First-principles data

| formula | space group | case | functional | remark | result | experiment |
|---|---|---|---|---|---|---|
| Ge2HfO4 | P42/mbc | - | MACE-MPA-0 (machine-learned potential) | - | heat of formation -2.2 eV/atom | - |
| Sn₃Ge₃S₄Te₂ | Cm, no. 8 | - | PBEsol | - | atomic volume 24 A^3/atom | - |
| YNi₃Cu₂ | P6/mmm, no. 191 | - | HISS | - | density of electronic states g(E) within roughly 0.2 eV on either side of the Fermi level 0.368 states/eV per atom | - |
| Ba3Sr4O7 | Immm | -1.2% uniaxial strain along [001] | HSE06 | - | calculated bandgap 3.9 eV | - |
| La₂ZnTiO₆ | R3̄, no. 148 | - | HSE06 | - | calculated bandgap 4.9 eV | La2ZnTiO6 (P21/c): band gap 3.9 eV (powder, diffuse reflectance) |
| MnRuNiAl | F-43m | +2.25% uniaxial strain along [001] | HSE06 | - | frequency of the lowest Γ-point optical mode (negative values denote imaginary frequencies) 194.4 cm-1 | - |
| MgRu₂B₂ | P4/mbm, no. 127 | - | MACE-MPA-0 (machine-learned potential) | - | atomic volume 10 A^3/atom | - |
| NH4At | Imm2 | - | N12 | - | transverse acoustic velocity vT in polycrystalline form 0.884 km s⁻¹; Debye temperature from elastic constants 111.5 K | - |
| MgCd4S2Se3 | Imm2 | -1.5% biaxial strain in the (001) plane | PBEsol | - | calculated direct band gap 0.911 eV | - |
| Y₂InCu₃ | P4mm, no. 99 | at the lattice parameters of Y₂AgCu₃ | r2SCAN | - | density of electronic states g(E) within roughly 0.2 eV on either side of the Fermi level 0.461 states/eV per atom; Drude plasma energy ħω_p averaged over directions 3.989 eV; intraband plasma energy for polarisation parallel to the basal plane 4.346 eV; ħω_p,c 3.155 eV; mean ρ0 × λ over crystal directions 15.88 10⁻¹⁶ Ω m²; ab-plane ρ × λ 13.46 10⁻¹⁶ Ω m² | - |
| Eu2Ag2Al | Immm | - | PBEsol | doubtful | density of electronic states g(E) within roughly 0.2 eV on either side of the Fermi level 1.357 states/eV per atom | - |
| Sr₂YAgF₈ | I4/mmm, no. 139 | - | PBEsol | without LO-TO splitting | ω_max(Γ) 415 cm-1 | - |
| Li2InAlSe4 | I-42m | - | HSE06 | - | unit-cell parameter a 5.687 angstrom; unit-cell parameter c 12.09 angstrom; crystal density 4.004 g/cm3; mean nearest-neighbor separation 2.460 angstrom; Se–neighbour distance averaged over the 4 closest atoms 2.518 angstrom | - |
| Rh2CuAl3 | P3m1 | - | PBEsol | doubtful | ρ0 × λ (∥ c) 27.29 10⁻¹⁶ Ω m² | - |
| SiGe3O8 | C2/m | - | r2SCAN | - | atomic volume 9 A^3/atom | - |
| MgRhPdGa | F4̄3m, no. 216 | - | r2SCAN+SOC | - | heat of formation -0.7 eV/atom | - |
| Mg₂Zn₄Se₄STe | P1, no. 1 | - | r2SCAN+D3(BJ)-ATM | doubtful: it includes the strain energy of another functional's geometry | heat of formation -1.0 eV/atom | - |
| In3As2S | P-3m1 | - | RPA@r2SCAN | doubtful: it includes the strain energy of another functional's geometry | heat of formation -0.3 eV/atom | - |
| CaCdPH | R3̄m, no. 166 | - | SevenNet-l3i5 (machine-learned potential) | - | heat of formation -0.6 eV/atom | - |
| BeCdSi2As4 | I-4 | -0.75% uniaxial strain along [001] | PBEsol | - | calculated bandgap 1.1 eV | - |
| AgGaSe2 | P3m1 | - | PET-OMat-S (machine-learned potential) | - | heat of formation -0.3 eV/atom | AgGaSe2 (I-42d): formation enthalpy -239.4 kJ/mol (298 K, EMF) |
| BaSr₃O₄ | Pm3̄m, no. 221 | - | r2SCAN | - | calculated direct band gap 2.932 eV | - |
| Cs₂HfF₆ | P3̄m1, no. 164 | - | r2SCAN | - | atomic volume 19 A^3/atom | volume 19.65 Å³/atom (diffraction) |
| TlMgBiBr₆ | P312, no. 149 | - | LDA | - | heat of formation -1.3 eV/atom | - |
| LaYSn₂ | P4/mmm, no. 123 | - | PBEsol | - | Drude plasma energy ħω_p averaged over directions 3.346 eV; intraband plasma energy for polarisation parallel to the basal plane 3.026 eV; ħω_p,c 3.909 eV; mean ρ0 × λ over crystal directions 18.26 10⁻¹⁶ Ω m²; ab-plane ρ × λ 22.74 10⁻¹⁶ Ω m²; ρ0 × λ (∥ c) 13.10 10⁻¹⁶ Ω m² | - |
| ScCd₂ | P6/mmm, no. 191 | - | PBEsol | - | C13 39.86 GPa; C33 102.1 GPa; C44 30.98 GPa; Drude plasma energy ħω_p averaged over directions 5.257 eV; intraband plasma energy for polarisation parallel to the basal plane 4.324 eV; ħω_p,c 6.747 eV | - |
| Pb₅Sn₂S₅Se₂ | R3m, no. 160 | - | MACE-MPA-0 (machine-learned potential) | - | C44 31.49 GPa; Poisson's ratio (Hill) 0.300; vL (polycrystal) 3.312 km s⁻¹; transverse acoustic velocity vT in polycrystalline form 1.769 km s⁻¹; Debye temperature from elastic constants 195.2 K | - |
| Cs₂CdO₂ | I4/mmm, no. 139 | - | TM | - | electron band mass 0.69 mₑ | - |
| β-white P | - | at 1 GPa | r2SCAN+D3(BJ)-ATM | - | atomic volume 24 A^3/atom | P (P-1) at ambient pressure: volume 26.47 Å³/atom (158 K, diffraction) |
| BeZnHg₄Se₄Te₂ | Cm, no. 8 | at 4 GPa | CHGNet 0.3.0 (machine-learned potential) | - | atomic volume 26 A^3/atom | - |
| TaRuIrCo | Pmmm, no. 47 | - | HSE06 | - | density of electronic states g(E) within roughly 0.2 eV on either side of the Fermi level 0.465 states/eV per atom; average electron speed at the Fermi level 5.798 10⁵ m/s | - |
| Cd₂Zn₃S₂Se₃ | Imm2, no. 44 | +0.5% (001) biaxial strain | CHGNet 0.3.0+D3(BJ) (machine-learned potential) | - | strain energy 0.162 meV/atom; avg. in-plane stress (+ = tension) 0.222 GPa | - |